According to HSE06@PBE, Mg3CdHgSSe4 (Pm) (+2.4% biaxial strain in the (001) plane, other dimensions held) has a computed band gap of 1.44 eV.
According to GGA-PBEsol, B2 cobalt aluminide has a volume of 11.3 Å³ per atom.
At the GGA-PBEsol level, LiI (Fm-3m) shows a volume of 25.7 Å³ per atom. As measured, it has a volume of 27.00 Å³/atom (diffraction).
At the DFT-LDA level, VNbTe4 (P-6m2, hexagonal) (at 4 GPa) shows a density of states within about 0.2 eV of the Fermi level of 0.813 states/eV per atom, a spin polarisation near the Fermi level of -16.13 % and a largest spin moment on one atom of 0.876 μB.
At the PW91+U level, SrEuCuO4 (I4mm, tetragonal) shows a density of states within about 0.2 eV of the Fermi level of 0.275 states/eV per atom, a spin polarisation near the Fermi level of 16.46 % and a largest spin moment on one atom of 5.924 μB.
At the MACE-MPA-0 (machine-learned potential) level, TaWMoRu (F-43m, cubic) (biaxially strained by +3% in the (001) plane, cell otherwise fixed) shows an energy relative to the unstrained cell of 51.51 meV/atom and a mean in-plane stress, positive in tension of 15.95 GPa.
At the PBE+D3(BJ) level, WMoS2Te2 (P-6m2, hexagonal) shows a lowest optical phonon at the zone centre (negative if imaginary) of 35.04 cm⁻¹.
According to MACE-MPA-0+D3(BJ) (machine-learned potential), LaPIn2O6 (P-3m1, trigonal) has a lowest optical phonon at the zone centre (negative if imaginary) of -456.7 cm⁻¹.
At the PET-OMAD-S (machine-learned potential) level, Sn2Ge3Se5 (C2/m, monoclinic) (ε_biax = +1% in the (001) plane) shows a volume of 23.6 Å³ per atom.
According to SCAN, In3Ga2Al3P8 (Cm, monoclinic) has a computed band gap of 1.69 eV.
At the r²SCAN level, molybdenum disilicide (MoSi2) (Fm-3m, cubic) shows a density of states within about 0.2 eV of the Fermi level of 0.734 states/eV per atom and a mean Fermi velocity of 4.696 10⁵ m/s.
At the PET-MAD-S 1.6 (machine-learned potential) level, B1 vanadium monocarbide (at 5 GPa) (remark: without LO-TO splitting) shows a top optical phonon of 538 cm⁻¹.
According to PBE0, stannic oxide (SnO2) (P3_221, trigonal) has a computed smallest direct gap of 4.077 eV. As measured, SnO2 (P42/mnm) has a band gap of 3.6 eV (n-type).
At the GGA-PBE level, ScNbFe4 (P-6m2) shows a net moment of 0.97 μB per atom. In the lab, Sc0.5Nb0.5Fe2 (alloy, P63/mmc) shows a saturation moment per atom of 0.1433 μB (4 K, magnetometry).
At the PET-OMAD-S (machine-learned potential) level, a 2D sheet of TaWTe4 shows an energy of formation of -0.19 eV per atom.
According to PBEsol+D3, a sheet of Al4TeSe2S has a hole mass (harmonic mean over directions) of 0.231 m_e.
At the GGA-PBEsol level, TiNb (R-3m) shows a volume of 17.3 Å³ per atom.
At the PBE+SOC level, SiSn (Pmma, orthorhombic) (remark: doubtful: it includes the strain energy of another functional's geometry) shows an energy of formation of 0.44 eV per atom.
At the GGA-PBEsol level, V3Sb2Se3 (P-62m, hexagonal) ([0001] axis strained uniaxially by -1.2%) shows a computed band gap of 0.00 eV.
According to HSE, a 2D sheet of Sn3PbS2Se2 (strained +4.5% along both in-plane axes) has a computed smallest direct gap of 1.958 eV.
According to GGA-PBEsol, a 2D sheet of In4AlGaS6 (remark: doubtful) has an electron affinity of 4.31 eV.
At the PET-OMAD-S+D3(BJ) (machine-learned potential) level, TiGeSiN4 (Pm, monoclinic) shows a bulk modulus of 109 GPa.
At the mBJ level, Y2InGaS6 (P-6m2, hexagonal) shows a mean electron mass of 0.28 electron masses.
According to GGA-PBEsol, cadmoselite (cadmium selenide) (ε_biax = -1.6% in the (0001) plane) has an energy relative to the unstrained cell of 4.104 meV/atom and a mean in-plane stress, positive in tension of -1.356 GPa.